Compound, Space group, Case, Theory, Volume [Å³/atom], experiment
NaMoGa2F6, Fm-3m, -, HSE06, 15.6, -
La5AgS8 (lanthanum silver sulfide), I-4, (100) in-plane biaxial strain of +0.8%, r2SCAN, 24.0, -
MnP-type iridium monosilicide, Pnma, +3% [010] uniaxial strain, PET-MAD-S 1.6 (machine-learned potential), 14.6, unstrained IrSi (Pnma): volume = 13.99 Å³/atom (diffraction)
Cd3HgTe4 (cadmium mercury telluride), Fmm2, +1.5% [110] uniaxial strain, r2SCAN, 35.5, -
Pb2NbO4 (lead niobium oxide), I4/mmm, -, rev-vdW-DF2, 15.2, -
GaAl4N2As3, I-4m2, at p = 3 GPa, r²SCAN+D3(BJ), 16.2, -
2H-tungsten diselenide, -, -, LDA, 19.5, volume = 20.26 Å³/atom (diffraction)
Ca-Mg-Tl-Al compound CaMgTl2Al, I-4m2, -, PBEsol, 25.1, -